First-principles data

In the lab, Y2SiO5 (C2/c) shows an optical gap of 6.69 eV (8 K). B3LYP predicts that X2 phase Y2SiO5 has a calculated band-gap energy of 6.7 eV.